DFT results

Q: What does a test of r²SCAN+U's magnetic order (no splitting calculated) give for chromium arsenate [I4<sub>1</sub>md]?
A: The average altermagnetic spin splitting (HSE06) is 0.000 eV.

Task: estimate the HSE result for BaSiN2 [Cmce].
Answer: theoretical smallest direct gap 4.28 eV
Measurements on it find an optical gap of 4.1 eV (roughly, at an unstated temperature).

Q: What does r²SCAN give for Rb<sub>3</sub>KB<sub>4</sub>F<sub>16</sub> [P-4m2]?
A: The total magnetic moment per atom is 0.00 μB/atom.

Q: What does RPBE against the same mixture give for Co<sub>4</sub>LaB [P6/mmm] (compare: mixture)?
A: The RPBE energy relative to the mixture of competing phases is 40 meV/atom.

Q: What does r²SCAN+U give for Ge3MoO6 [Ia-3]?
A: The total magnetic moment per atom is 0.00 μB/atom.

Task: estimate the r²SCAN+rVV10 result for the (1-11) surface of SbBr2Cl9 [P-1] (remark: perhaps lowered by a distortion).
Answer: surface formation energy 0.16 J m⁻²

Q: What does r²SCAN+rVV10 give for HgP<sub>2</sub> [P-3m1] (remark: with spin-orbit coupling)?
A: The ΔE vs. competing phases is 60 meV/atom.

Task: estimate the r²SCAN result for Al<sub>5</sub>Fe<sub>4</sub> [I4/mmm].
Answer: maximum magnetic moment on an individual atom 2.33 Bohr magnetons, magnetization 0.84 T, Fermi-level spin polarization magnitude 49 % and energy change from FM to the most stable non-FM ordering 11 meV per magnetic atom

Q: What does r²SCAN give for RuTi<sub>2</sub>O [C2/m]?
A: The ρ is 6.98 g/cm³, the ΔE vs. competing phases is 76 meV/atom, the crystal binding energy relative to isolated atoms is 6.37 eV per atom and the DOS at E<sub>F</sub> is 0.26 per eV per atom.

Q: What does r²SCAN give for WY<sub>2</sub>BaTe<sub>6</sub> [P-3m1]?
A: The cell volume per atom is 32.8 Å³ per atom.

Task: estimate the r²SCAN result for HfCaGe<sub>2</sub> [Pnma].
Answer: total magnetic moment per atom 0.00 μB/atom

Q: What does r²SCAN+rVV10 give for TiAl<sub>2</sub>S<sub>4</sub> [C2]?
A: The ρ is 3.13 g/cm³, the ΔE vs. competing phases is 55 meV/atom, the crystal binding energy relative to isolated atoms is 4.86 eV per atom and the DOS at E<sub>F</sub> is 0.13 per eV per atom.

Q: What does r²SCAN give for Ga<sub>5</sub>Co<sub>6</sub>Ge [Cmmm]?
A: The shear modulus G is 88 GPa and the E is 228 GPa.

Task: estimate the r²SCAN+rVV10 result for Ga<sub>2</sub>Cu<sub>3</sub>P<sub>4</sub> [Cmcm].
Answer: E<sub>form</sub> -0.25 eV per atom

Q: What does HSE06+D3 give for MnGeTeO6 [P-31c]?
A: The total magnetic moment per atom is 0.00 μB/atom.

Q: What does HSE give for SnBa<sub>4</sub>C<sub>3</sub> [P2<sub>1</sub>/m]?
A: The theoretical smallest direct gap is 0.20 eV.

Task: estimate the HSE result for InAuO<sub>2</sub> [R-3m].
Answer: theoretical band gap E<sub>g</sub> 1.04 eV

Task: estimate the r²SCAN result for VMg<sub>3</sub>O<sub>4</sub> [Pm-3m].
Answer: E<sub>form</sub> -2.77 eV per atom

Q: What does r²SCAN+U give for CaFeO(AsO4) [P212121]?
A: The spin-spiral energy gain over the lowest collinear state is 0.0 meV per magnetic atom, the relative reduction in the energy cost of a spin twist due to competing magnetic couplings is 5 %, the spin-spiral turn angle between the closest neighbors that turn, measured from collinear alignment is 0.00 deg and the magnitude of the spin-spiral wave vector q is 0 ° per nm.

Q: What does r²SCAN+U+rVV10 give for FeSeF<sub>7</sub> [R3c]?
A: The cell volume per atom is 17.2 Å³ per atom.

Q: What does r²SCAN give for Pd<sub>2</sub>FeMn [P4/mmm]?
A: The ρ is 9.43 g/cm³, the ΔE vs. competing phases is 54 meV/atom, the crystal binding energy relative to isolated atoms is 4.31 eV per atom and the DOS at E<sub>F</sub> is 0.76 per eV per atom.

Q: What does r²SCAN give for CaF2 [P4/mmm]?
A: The cell volume per atom is 13.6 Å³ per atom.
In experiments on CaF2 (Fm-3m), the volume is 13.50 Å³/atom (100 K, diffraction).

Task: estimate the diffusion Monte Carlo on cohesion (with LDA's fixed nodes, against r²SCAN) result for ScBe4C2N [R3m].
Answer: DMC correction to the cohesive energy -0.23 eV per atom

Q: What does r²SCAN give for CoLu [P6<sub>3</sub>/mmc]?
A: The ρ is 10.02 g/cm³, the crystal binding energy relative to isolated atoms is 4.65 eV per atom and the DOS at E<sub>F</sub> is 0.624 per eV per atom.